Task: estimate the r2SCAN meta-GGA result for La$_{2}$Cu$_{9}$Cd$_{8}$ (space group R$\bar{3}$m).
Answer: formation energy from the elements -0.10 eV per atom

Q: What does r2SCAN meta-GGA give for Ba$_{2}$YBiO$_{6}$ (space group I4/m)?
A: The formation energy from the elements is -2.67 eV per atom.

Q: What does DFT (PBE) give for Gd$_{2}$BeB$_{7}$ (space group Pmc2$_{1}$)?
A: The formation energy from the elements is -0.48 eV per atom.

Task: estimate the r2SCAN meta-GGA result for V$_{5}$Be$_{2}$B$_{4}$ (space group Immm) (without spin polarization).
Answer: formation energy from the elements -0.62 eV per atom

Q: What does r2SCAN+U give for LiCrGe$_{2}$O$_{6}$ (space group C2/c)?
A: The formation energy from the elements is -2.11 eV per atom.

Task: estimate the r2SCAN+rVV10 result for Rb$_{2}$AuBi (space group Cmcm).
Answer: formation energy from the elements -0.49 eV per atom

Q: What does r2SCAN meta-GGA give for Pr$_{8}$Si$_{4}$O$_{17}$N$_{2}$ (space group P1)?
A: The formation energy from the elements is -3.21 eV per atom.

Task: estimate the r2SCAN+rVV10 result for V4Se9Br4 (space group P4/nmm).
Answer: formation energy from the elements -0.76 eV per atom

Task: estimate the r2SCAN meta-GGA result for magnesium nickel hydride (Mg$_{2}$NiH$_{4}$) (space group P$\bar{4}$2m).
Answer: formation energy from the elements -0.17 eV per atom

Task: estimate the DFT (PBE) result for B2 MgPd.
Answer: formation energy from the elements -0.72 eV per atom

Task: estimate the r2SCAN meta-GGA result for AsSeS (space group P3$_{1}$21).
Answer: formation energy from the elements -0.08 eV per atom

Task: estimate the r2SCAN meta-GGA result for ScMn$_{2}$B$_{2}$ (space group I4/mmm).
Answer: formation energy from the elements -0.49 eV per atom

Q: What does r2SCAN meta-GGA give for Li$_{2}$LaGe$_{2}$ (space group I4/mmm)?
A: The formation energy from the elements is -0.68 eV per atom.

Task: estimate the DFT (PBE) result for CrBe2 (space group P63/mmc).
Answer: formation energy from the elements -0.23 eV per atom

Task: estimate the DFT (PBE) result for Sr2NiMoO6 (space group I4/m).
Answer: formation energy from the elements -2.21 eV per atom
Experimentally, it has a formation enthalpy of -2418 kJ/mol (powder, 298.15 K, drop solution calorimetry).

Q: What does r2SCAN+rVV10 give for Na$_{2}$AuSb (space group Cmcm)?
A: The formation energy from the elements is -0.51 eV per atom.

Q: What does r2SCAN meta-GGA give for LuCoB$_{4}$ (space group Cmcm)?
A: The formation energy from the elements is -0.58 eV per atom.

Task: estimate the r2SCAN meta-GGA result for Ni$_{3}$Fe$_{2}$Te$_{2}$O$_{12}$ (space group P1).
Answer: formation energy from the elements -1.22 eV per atom

Task: estimate the r2SCANh result for MgZn$_{2}$N$_{2}$ (space group P$\bar{3}$m1).
Answer: formation energy from the elements -0.33 eV per atom

Q: What does r2SCAN+rVV10 give for KBeP (space group P4/nmm)?
A: The formation energy from the elements is -0.51 eV per atom.

Task: estimate the r2SCAN meta-GGA result for Mn$_{4}$Co$_{2}$Ge$_{3}$ (space group Ima2).
Answer: formation energy from the elements -0.21 eV per atom

Q: What does r2SCAN meta-GGA give for Gd$_{2}$Co$_{3}$As (space group R$\bar{3}$m)?
A: The formation energy from the elements is -0.36 eV per atom.

Q: What does DFT (PBE) give for Li$_{3}$Y$_{3}$GaAl$_{2}$ (space group P$\bar{6}$2m)?
A: The formation energy from the elements is -0.30 eV per atom.

Task: estimate the r2SCAN meta-GGA result for Ba2NF (space group I41/amd).
Answer: formation energy from the elements -1.92 eV per atom

Q: What does DFT (PBE) give for Na2PdO3 (space group C2/m)?
A: The formation energy from the elements is -1.08 eV per atom.

Task: estimate the r2SCAN meta-GGA result for MnVTe$_{2}$ (space group P$\bar{3}$m1).
Answer: formation energy from the elements -0.59 eV per atom

Task: estimate the HSE06 hybrid DFT result for CsCu$_{5}$Se$_{3}$ (space group Pmma).
Answer: formation energy from the elements -0.50 eV per atom

Q: What does r2SCAN+U give for Na$_{2}$Sr$_{3}$V$_{2}$F$_{12}$ (space group C2/m)?
A: The formation energy from the elements is -3.54 eV per atom.

Task: estimate the r2SCAN meta-GGA result for Mn$_{4}$Co$_{7}$Si$_{6}$ (space group Im$\bar{3}$m).
Answer: formation energy from the elements -0.35 eV per atom

Q: What does r2SCAN meta-GGA give for YZr$_{5}$Pb$_{2}$Se (space group Amm2) (without spin polarization)?
A: The formation energy from the elements is -0.56 eV per atom.

Task: estimate the r2SCAN+rVV10 result for ThI2F2 (space group R-3m).
Answer: formation energy from the elements -2.85 eV per atom

Task: estimate the r2SCAN meta-GGA result for PdWO4 (space group C2/c).
Answer: formation energy from the elements -1.67 eV per atom